Simulation summary

We ran PBEsol on GeO4Zr (space group P4/mmm) (remark: without LO-TO splitting) and found that its highest optical phonon frequency at Γ is 671 cm-1. Measurements on GeO4Zr (I41/a) find a highest zone-centre phonon of 802 cm⁻¹ (powder, Raman spectroscopy).
We ran PBE on AgCuSn2 (space group P-3m1) (remark: without LO-TO splitting) and found that its highest optical phonon frequency at Γ is 182 cm-1.
When CdMgNa2 (space group P63/mmc) is calculated with LDA (remark: without LO-TO splitting), the highest optical phonon frequency at Γ is 207 cm-1.
We ran PBE on CdMgSSe (space group P3m1) (remark: without LO-TO splitting) and found that its highest optical phonon frequency at Γ is 319 cm-1.